Calculated properties

| compound | symmetry | case | functional | remark | result | measured |
|---|---|---|---|---|---|---|
| C15 SrAl2 | - | - | r2SCAN meta-GGA | - | volume 23.5 Å^3/atom | - |
| TlInAsBr | Fmmm | +2% biaxial strain in the (100) plane | r²SCAN+rVV10 | doubtful: it includes the strain energy of another functional's geometry | strain-induced change in total energy -2.989 meV per atom | - |
| cadmium diarsenide | I4122 | +3% biaxial strain in the (001) plane | DFT (PBEsol) | - | volume 25.4 Å^3/atom | - |
| Ca2In2O5 | Ima2 | - | DFT (PBEsol) | - | CBM effective mass 0.33 m_e | - |
| TaNbN2 | Imm2 | - | PET-OMat-S (machine-learned potential) | - | G_VRH 214.8 GPa; E_Hill 529.7 GPa; ν_H 0.233; longitudinal wave velocity of the polycrystalline aggregate 7.370 km s⁻¹; speed of sound (shear waves, polycrystal) 4.348 km s⁻¹; θ_D from the mean sound velocity 644.4 K | - |
| LaSb2As3 | P-6m2 | +1.5% biaxial strain in the (10-10) plane, other dimensions held | DFT (PBE) | - | DOS near E_F (about ±0.2 eV) 0.323 states/eV per atom; strain-induced change in total energy 5.135 meV per atom; avg. in-plane stress (+ = tension) 2.046 GPa | - |
| bismuth tellurium chloride | P63mc | - | r²SCAN+D3(BJ) | without LO-TO splitting | top zone-centre optical mode 196 1/cm | - |
| MgZn3O4 | Pm | +3% shear strain between [100] and [001] | HSE06@PBE | - | calculated min. direct gap 2.996 eV | MgZn3O4 (alloy, P63mc): band gap 3.83 eV (film, optical absorption) |
| layered lithium nickel dioxide | R-3m | - | DFT (PBE) | - | DOS near E_F (about ±0.2 eV) 0.603 states/eV per atom; average Fermi velocity 1.592 10⁵ m/s; near-E_F spin polarization 99.99 %; maximum local spin moment 0.771 μB | - |
| tetradymite-type Sb2SeTe2 | - | +1.5% uniaxial strain along [11-20] | PBE+D3(BJ) | - | a 4.194 Å; lattice parameter c 29.16 Å; volumetric mass density 6.422 g/cm^3; nearest-neighbor distance averaged over all atoms 2.985 Å; shortest center-to-vertex distance in the Te coordination polyhedron 2.983 Å; longest Te bond length in the first coordination shell 2.992 Å | unstrained Sb2SeTe2 (tetradymite type, R-3m): a = 4.188, c = 29.937 Å |
| CoAl2O4 | Fd-3m | +1.2% biaxial strain in the (001) plane | PET-OMat-S (machine-learned potential) | without LO-TO splitting | top zone-centre optical mode 735 1/cm | unstrained CoAl2O4 (Fd-3m): highest zone-centre phonon 751 cm⁻¹ (powder, Raman) |
| AlNi | R-3m | on the lattice of AlCu | DFT-LDA | - | total magnetic moment per atom 0.00 μB/atom | - |
| SiSn | R3m | -1.5% biaxial strain in the (0001) plane, other dimensions held | DFT (PBEsol) | doubtful | strain-induced change in total energy 5.199 meV per atom | - |
| RuNiSi2 | Pmn21 | - | DFT (PBE) | - | volume 13.0 Å^3/atom | - |
| MgCdZn2O4 | Amm2 | +2.4% biaxial strain in the (001) plane, other dimensions held | HSE06@PBE | - | calculated min. direct gap 2.194 eV | - |
| Mg2Si | Fm-3m | - | DFT (PBEsol) | doubtful: the gap is so narrow that the bands may be crossed or inverted | calculated band gap 0.11 eV | band gap 0.77 eV (antifluorite, 0 K, indirect) |
| Si2C3 | I-4m2 | +1.2% uniaxial strain along [001] | r2SCAN meta-GGA | - | a 2.965 Å; lattice parameter c 21.57 Å; volumetric mass density 3.231 g/cm^3; nearest-neighbor distance averaged over all atoms 1.820 Å; shortest center-to-vertex distance in the Si coordination polyhedron 1.858 Å; longest Si bond length in the first coordination shell 1.864 Å | - |
| Cu2Cd5 | P63/mmc | +0.75% uniaxial strain along [0001] | DFT (PBE) | - | volume 19.2 Å^3/atom | - |
| Sr2MgB2O6 | C2/m | - | DFT (PBE) | doubtful | hole eff. mass (directional harmonic avg.) 2.268 m_e | - |
| Sc2Ge3S6 | R3m | - | rev-vdW-DF2 | - | volumetric mass density 3.590 g/cm^3; nearest-neighbor distance averaged over all atoms 2.497 Å; a 3.638 Å; lattice parameter c 60.54 Å; d_avg (S site to first-shell neighbours) 2.534 Å | - |
| CsCl-type ZrRu | - | +1.2% biaxial strain in the (001) plane | PET-OMAD-S (machine-learned potential) | without LO-TO splitting | top zone-centre optical mode 173 1/cm | - |
| Pb3HfNb2O9 | Cmmm | +2.4% biaxial strain in the (001) plane, other dimensions held | r2SCAN meta-GGA | doubtful | strain-induced change in total energy 19.70 meV per atom | - |
| α-cristobalite-like carbon dioxide | P41212 | -1.2% biaxial strain in the (001) plane | DFT (PBEsol) | without LO-TO splitting | top zone-centre optical mode 1246 1/cm | CO2 (alpha-CO2 (cubic), Pa-3): highest zone-centre phonon 2344 cm⁻¹ (film, 65 K, infrared transmission spectroscopy) |
| D0a NbNi3 | - | +2.4% biaxial strain in the (010) plane | DFT (PBEsol) | - | volume 12.2 Å^3/atom | unstrained NbNi3 (Pmmn): volume 12.44 Å³/atom (diffraction) |